DFT results

Compound  Symmetry  System  experimental value  Functional  Remark  Result
ScTaRuIn  #99  -  -  BEEF-vdW  -  volume 19.1 A^3/atom
FePd2Ni5  #139  at p = 3 GPa  -  PBEsol+DMFT  -  largest long-lived d-shell local moment in the paramagnetic state 2.604 μB; largest instantaneous d-electron local moment 2.807 μB
LiGaS2 (lithium thiogallate)  #31  -  LiGaS2 (Pna21): optical gap = 4.02 eV (at 80 K, from a Tauc plot of absorption, on a single crystal)  PBEsol  -  calculated Eg 1.44 eV
K4Cu2AsSb  Amm2  -3% uniaxial strain along [100]  -  DD-RSH-CAM  -  calculated Eg 1.99 eV
BaZnSb2  #129  (001) in-plane biaxial strain of +2.4%  -  HSE06  -  volume 31.2 A^3/atom
Mn2FePtNi8  #8  (100) in-plane biaxial strain of -1.6%  -  PBEsol  -  near-Fermi-level density of states (DOS, window half-width ≈ 0.4 eV) 0.902 states/eV per atom; spin polarisation of the electronic states near the Fermi level -2.28 %; maximum local spin moment 3.159 μB; strain energy 7.725 meV per atom; mean biaxial stress (tension positive) -6.996 GPa
AgCrTeF2  #123  moments aligned in the same direction  -  r2SCAN  -  volume 18.0 A^3/atom
Sc3Au2Ga  #123  -  -  SevenNet-l3i5 (machine-learned potential)  -  volume 19.7 A^3/atom
Nb3CAs  #63  in the unit cell of V3CAs  -  PBEsol  -  K0 506 GPa
GaAl4P5  I-4m2  -  -  MACE-MPA-0 (machine-learned potential)  -  formation energy per atom -0.59 eV/atom
Li2HfBr6  P-31m  -  -  TASK  doubtful  electron effective mass 3.42 m₀
La2OSeF2  #166  -  -  SevenNet-0 (machine-learned potential)  -  K0 80 GPa
IrCo3Ni  #44  (010) in-plane biaxial strain of +2%  -  PBEsol  -  unit-cell edge length a 2.604 Å; b lattice parameter 3.425 Å; cell length c 12.72 Å; ρ 12.52 g/cc; mean NN distance 2.453 Å; d_min(Ni–first shell) 2.409 Å
W2TiS5Te  #8  -  -  HSE06+D3  -  volume 19.8 A^3/atom
In2Ga2BAs5  #44  Imm2 ordering, 20% unlike pairs  -  PBEsol  doubtful: it relaxed to a cell whose proportions differ from the given one's by over 8%  configurational energy (I-4m2 ordering taken as zero) -2.458 meV per atom
W2V2CN3  Cmmm  -  -  PBEsol  -  formation energy per atom -0.48 eV/atom
TiPdGe  #189  -  -  WC  -  near-Fermi-level density of states (DOS, window half-width ≈ 0.2 eV) 0.546 states/eV per atom
6R-tantalum diselenide  -  -  -  rev-vdW-DF2  -  near-Fermi-level density of states (DOS, window half-width ≈ 0.2 eV) 0.638 states/eV per atom
CdSnBe2Te4  #5  -  -  LDA  -  formation energy per atom -0.20 eV/atom
C3H8ClNO4  P21/c  -  -  PBE0  -  calculated Eg 9.04 eV
Hf6WSi  #200  -  -  PBEsol  without LO-TO splitting  maximum zone-center phonon frequency (no LO-TO splitting) 208 cm-1
Cu4Hg2SiGeS8  #38  -  -  MS1  doubtful: it includes the strain energy of another functional's geometry  formation energy per atom -0.31 eV/atom
Nb3Si2  P4/mbm  -3% biaxial strain in the (110) plane  -  PBEsol  -  near-Fermi-level density of states (DOS, window half-width ≈ 0.2 eV) 0.711 states/eV per atom; strain energy 37.25 meV per atom; mean biaxial stress (tension positive) -12.70 GPa
MnCo3  #194  -  Co0.75Mn0.25 (alloy, Fm-3m): saturation moment per atom = 0.5 μB (magnetisation)  r2SCAN  -  net magnetic moment μ 2.24 μB/atom
V6MnCo  #65  at p = 2.5 GPa  -  MACE-MPA-0 (machine-learned potential)  -  volume 12.5 A^3/atom
Ti3AlN  Pm-3m  -  -  MACE-MPA-0 (machine-learned potential)  -  volume 14.1 A^3/atom
Rh2Co3PtAl2  #47  -  -  MACE-MPA-0 (machine-learned potential)  without LO-TO splitting  maximum zone-center phonon frequency (no LO-TO splitting) 300 cm-1
Mg2HfIn  P4/mmm  -  -  SCAN+rVV10  -  volume 20.5 A^3/atom
Cu2Bi2HfO4SeS  #63  -  -  MACE-MPA-0 (machine-learned potential)  -  formation energy per atom -1.46 eV/atom
Ti4CoCu3  #107  (001) in-plane biaxial strain of -0.8%  -  SevenNet-l3i5 (machine-learned potential)  -  volume 14.0 A^3/atom
BaVO3  P21/m  -  -  PBEsol  -  Debye temperature ΘD from the average sound velocity 342.9 K
trigonal selenium  -  shear strain of +3% between the [11-20] and [0001] directions  -  SCAN+rVV10  doubtful: it relaxed to a cell whose proportions differ from the given one's by over 8%  electron effective mass 0.21 m₀